First-principles data

compound, symmetry, system, theory, remark, net magnetization [μB per atom], experimental value
Ti3In2, R-3m, -, r2SCAN, -, 0.3, -
ordered Sr2Mo0.5W0.5O4, No. 65, -, AM05, -, 0.0, -
ordered Ta0.75Nb0.25Co2Ga, No. 221, -, WC, -, 0.5, -
Co5Fe2Ti, No. 139, "(100) slab, film 9.6 angstroms in thickness", PBEsol, doubtful, 1.4, -
B20 iron germanide, No. 198, -, HSE06, -, 1.1, "saturation moment per atom = 0.5 μB (B20, bulk, field-saturated helimagnet)"
RuCoNi, I4mm, -, r2SCAN, doubtful, 1.0, -
Ni3PtCo, No. 160, "(11-20) slab, film 3.9 angstroms in thickness", LDA, -, 0.9, -
Ni5PdFe4, No. 47, -, HSE06, doubtful: it relaxed to a cell whose proportions differ from the given one's by over 8%, 1.7, -
Co3FeY2, No. 194, -, PBEsol, -, 0.7, -
VScSb, No. 62, "(100) slab, film 10.7 angstroms in thickness", PBEsol, -, 0.3, -
RbNiBr3 (rubidium nickel tribromide), No. 194, "(11-20) slab, film 10.9 angstroms in thickness", HSE06, not the ground state, 0.4, -
TiCoSi, P21/m, "(010) surface, 3.6 Å film", vdW-DF2, -, 0.1, -
VSe5, No. 63, -, rVV10, -, 0.2, -
Ba2MnO4, I4/mmm, -, vdW-DF-cx, not the ground state, 0.4, -
VMn2Ga, Fm-3m, -, r2SCAN, doubtful, 1.1, "saturation moment per atom = 0.45 μB (polycrystal, 5 K, SQUID VSM magnetisation)"
Al4CoIr5, -, "slab model of the (110) surface, ~8 Å thick, outermost Co replaced by Rh", PBEsol, -, 0.1, -